Compound, Space group, Case, Theory, Remark, Result, experimental value
hexagonal V3Mn3Sn2 intermetallic, P-6m2, under biaxial strain of +1.6% in the (0001) plane, DFT-PBEsol, -, length of lattice vector a 5.583 Å; lattice parameter c 4.228 Å; D_calc 8.074 g/cm3; average nearest-neighbor distance 2.533 Å; minimum first-shell coordination distance d_min of V 2.450 Å; maximum distance from V to its first-shell neighbors 3.133 Å, -
MgPbO2, P4/nmm, -, HSE06@PBE, -, calculated minimum direct band gap 2.814 eV, -
GeTiO3, Pm-3m, -, RPBE, doubtful, electron effective mass m* 0.63 m0, -
hexagonal AuAg3 intermetallic, P-6m2, -, AM05, -, D(E) averaged from about 0.2 eV below to about 0.2 eV above E_F 0.279 states/eV per atom; mean magnitude of the group velocity on the Fermi surface 12.84 10⁵ m/s, -
Co3Fe, C2/m, -, DFT-PBE, -, D(E) averaged from about 0.2 eV below to about 0.2 eV above E_F 0.920 states/eV per atom; mean magnitude of the group velocity on the Fermi surface 3.072 10⁵ m/s; spin polarisation in the vicinity of the Fermi level -66.03 %; largest single-site spin moment (m_max) 2.559 μ_B, -
cubic GeTe, Fm-3m, -, DFT (LDA), doubtful: the gap is so narrow that the bands may be crossed or inverted, calculated minimum direct band gap 0.129 eV, -
C11b CuHf2, -, lattice parameters set to Hf2Pd values, DFT-PBE, without LO-TO splitting, highest optical phonon frequency at Γ 152 cm^-1, -
ScInCS, P3m1, -, PBE+D3(BJ), doubtful, harmonic average of the effective mass of holes over crystal directions 0.372 m0, -
trigonal tantalum niobium nitride TaNbN2, P-3m1, applied [1-100]–[0001] shear of +1.5%, DFT-PBE, -, D(E) averaged from about 0.2 eV below to about 0.2 eV above E_F 0.203 states/eV per atom, -
tetragonal scandium aluminum gallium phosphide Sc2AlGaP4, P4/mmm, -, PBE+SOC, -, D(E) averaged from about 0.2 eV below to about 0.2 eV above E_F 0.272 states/eV per atom, -
monoclinic AgO4PRb2, P21/m, -, DFT-PBEsol, -, minimum first-shell coordination distance d_min of P 1.550 Å; maximum distance from P to its first-shell neighbors 1.570 Å, -
rhombohedral Mg2SSe, R3m, -, DFT-PBEsol, without LO-TO splitting, highest optical phonon frequency at Γ 339 cm^-1, -
tetragonal MoCo2Al intermetallic, P4/mmm, -, SevenNet-0 (machine-learned potential), without LO-TO splitting, highest optical phonon frequency at Γ 325 cm^-1, -
monoclinic Sc2SeTe2, Cm, -, PBE+D3(BJ), -, D_calc 5.859 g/cm3; average nearest-neighbor distance 2.827 Å; length of lattice vector a 15.63 Å; unit cell dimension b 3.727 Å; lattice parameter c 8.301 Å; lattice angle β of the conventional cell 96.27 °, -
monoclinic yttrium scandium nitride YSc7N8, P2/m, under biaxial strain of -1.5% in the (001) plane, DFT-PBEsol, -, volume per atom 11.3 Å³ per atom, -
PtSSe, -, sheet, DFT-PBE, doubtful, ionization energy 6.33 eV, -
hexagonal barium strontium tantalum oxide Ba3SrTa2O9, P63/mmc, -, DFT-PBEsol, -, harmonic average of the effective mass of holes over crystal directions 2.516 m0, -
indium sulfide InS, -, nanosheet, DFT-r2SCAN, -, formation energy from the elements -0.72 eV/atom, -
trigonal indium gallium aluminum arsenide InGa3Al2As6, P3m1, under biaxial strain of +1% in the (11-20) plane, DFT-r2SCAN, -, strain along the (11-20) plane normal -0.556 %, -
Mg3CdO4, Pm-3m, at 6 GPa, CHGNet 0.3.0 (machine-learned potential), -, volume per atom 10.6 Å³ per atom, -
t-O2Zr, -, -, mBJ, doubtful, harmonic average of the effective mass of holes over crystal directions 1.512 m0, -
wurtzite GaN, P63mc, -, DFT-PBEsol, -, volume per atom 11.8 Å³ per atom, volume = 11.52 Å³/atom (diffraction)
RhCoCuNi, Cm, -, SevenNet-0 (machine-learned potential), -, bulk modulus K 205 GPa, -
orthorhombic Fe2Co2PtNi intermetallic, Amm2, under biaxial strain of -1% in the (001) plane, DFT-PBE, -, maximum distance from Pt to its first-shell neighbors 3.104 Å; strain along the (001) plane normal 1.659 %, -
Te-I, -, -, SevenNet-l3i5 (machine-learned potential), -, volume per atom 35.3 Å³ per atom, volume = 33.99 Å³/atom (diffraction)
hexagonal C2SiSn, P63mc, applied [1-100]–[0001] shear of +3%, DFT-r2SCAN, doubtful, electron effective mass m* 0.31 m0, -
YScGaN3, Imm2, -, DFT-PBE, -, calculated energy gap 0.98 eV, -
cubic perovskite BaO3Ru, Pm-3m, -, DFT (LDA), doubtful: it includes the strain energy of another functional's geometry, formation energy from the elements -2.35 eV/atom, -
monoclinic thorium zirconium oxide ThZr2O6, C2/m, -, DFT-PBEsol, doubtful, harmonic average of the effective mass of holes over crystal directions 1.212 m0, -
rhombohedral lithium silver chromium fluoride Li3Ag2CrF8, R-3m, -, DFT-r2SCAN, -, "calculated E_CBM − E_VBM over the mesh k-points only (may exceed the true E_g, taken as 0 if below 0.1 eV) 2.83 eV", -
trigonal Ga4SSe3, P3m1, -, HSE06@PBE, -, calculated energy gap 1.63 eV, -
triclinic tungsten oxide WO3, P1, -, HSE06@PBE, -, calculated energy gap 4.47 eV, WO3 (P21/c): band gap = 2.8 eV (n-type)